Simulation summary

At the r²SCAN level, SrPd2Al [Pmmn] shows a cell volume per atom of 22.1 Å³ per atom. At the PBEsol, with HSE06's band energies level, SnS2 [P42/nmc] shows a p-type weighted mobility μ_p(m_d*/m_0)^(3/2) of 85 cm2/V·s and an in-plane hole mobility (ab plane of a tetragonal, trigonal or hexagonal crystal) of 6 cm2/V·s. According to TASK, tetragonal ordered Mg0.2Cd0.8Se [I-4, tetragonal] has a calculated offset of the lowest direct gap above the band gap from the TASK meta-GGA of 0.00 eV. At the r2SCAN+rVV10 level, hexagonal Nd3UO6Cl3 [P63/m, hexagonal] (remark: 4f moments left out) shows a magnetic moment of 0.00 μB per atom. At the r2SCAN with independent particles and HSE06's gap, at long wavelengths level, trigonal K2TeO3 [P-3, trigonal] (gap: HSE06, wavelength: 589, thickness: 500) shows a long-wavelength refractive index (IPA) of 1.70 and an independent-particle birefringence Δn in the long-wavelength limit of 0.096. At the r2SCAN+rVV10 level, zinc-blende Sn0.5Ge0.5 shows an elastic shear modulus of 36 GPa and a Young's modulus E of 89 GPa. According to r²SCAN, monoclinic Y2Zr3Si4(001) [P21/c, monoclinic] has an electron work function of 3.42 eV. According to r²SCAN, A15 Ti3Pt has a cell volume per atom of 15.9 Å³ per atom. When it is measured, the volume is 15.91 Å³/atom (diffraction). According to r2SCAN+rVV10, SrZnF4 [Cmc21] has a static k value of 10.5. At the r2SCAN+rVV10 level, La2ZnPtO6 [P21/c] shows an elastic shear modulus of 56 GPa and a Young's modulus E of 150 GPa. At the r²SCAN level, LaYO3 [R3c] shows a calculated electronic band gap of 4.80 eV. At the r²SCAN level, the (010) surface of Hf3SnC [Cmcm] shows an E_surf of 1.79 J/m^2.